compound	space group	case	measured	method	remark	result
monoclinic TlAsSe₂	P2₁/c, #14	using the r2SCAN-rVV10 relaxed structure	-	PBE0	it relaxed far from the starting structure	calculated minimum direct band gap 2.06 eV
B1 sodium fluoride	-	-	static permittivity = 5.05 (tabulated)	PBE	-	low-frequency dielectric constant 5.6
rock-salt BaO	Fm-3m	-	shear modulus = 36 GPa (298 K), Poisson's ratio = 0.282 (rock salt, 280 K, adiabatic, Hill average of single-crystal constants, ultrasonic pulse), C11 = 125.7 GPa (single crystal, 293 K, ultrasonic), C12 = 48.1 GPa (single crystal, 293 K, ultrasonic)	revPBE+D3	-	rigidity modulus μ of the isotropic aggregate 36.4 GPa; effective isotropic Young modulus Y 93.1 GPa; isotropic Poisson ratio ν 0.280; elastic modulus C11 124 GPa; elastic modulus C12 43.9 GPa; elastic modulus C13 43.9 GPa
alpha-quartz-type GaAsO4	P3121	-	C33 = 103.5 GPa (single crystal, Brillouin spectroscopy), C44 = 30.7 GPa (single crystal, Brillouin spectroscopy), C66 = 19.12 GPa (single crystal, Brillouin spectroscopy)	revTPSS	-	elastic modulus C33 83.1 GPa; elastic modulus C44 25.8 GPa; elastic modulus C66 15.5 GPa
tetragonal manganese germanium diphosphide (MnGeP₂)	I4̄2d, #122	with r2SCAN cell and atomic positions	-	B3LYP	-	calculated minimum direct band gap 2.60 eV
orthorhombic NaSc(SeO₃)₂	Pnma, #62	-	volume = 14.24 Å³/atom (298 K, diffraction)	PBEsol	-	mean atomic volume 14.3 Å³/atom
L12 ZrRh₃	-	-	-	r2SCAN+D4	-	elastic modulus C33 353 GPa; elastic modulus C44 156 GPa; elastic modulus C66 156 GPa
PtAs2	Pa-3	-	formation enthalpy = -176 kJ/mol (give or take 0.051, at 298 K, from decomposition pressures by torsion effusion)	HSEsol	-	formation energy from the elements -0.70 eV per atom
tetragonal MnNi	P4/mmm, #123	-	-	rVV10	in its own antiferromagnetic order	net magnetic moment μ 0.00 Bohr magnetons per atom
CuInTe2	I-42d	-	formation enthalpy = -107.1 kJ/mol	LDA	-	formation energy from the elements -0.21 eV per atom
A15 V3Sn	Pm-3n	-	-	rev-vdW-DF2	-	μ_spin(V) 0.00 Bohr magnetons
wurtzite gallium nitride	-	-	zone-centre LO phonon = 92 meV (approximate)	r2SCAN	-	ω_max(Γ) with LO-TO splitting 739 1/cm
orthorhombic erbium orthoferrite (ErFeO₃)	Pnma, #62	-	-	PBE+U	in its own antiferromagnetic order; 4f moments left out	net magnetic moment μ 0.00 Bohr magnetons per atom
LaVI5O16	P21/c	-	-	PBE+U	-	μ_spin(V) 0.71 Bohr magnetons
beta-silver iodide	P6₃mc, #186	-	formation enthalpy = -0.321 eV/atom (hexagonal, 298 K)	r2SCAN+rVV10	-	formation energy from the elements -0.25 eV per atom
Li(H2SeO3)(HSeO3)	Pc	-	-	r2SCAN0	-	a-axis length 5.419 Å; b-axis lattice constant 7.925 Å; lattice parameter c 7.089 Å; β 122.97 degrees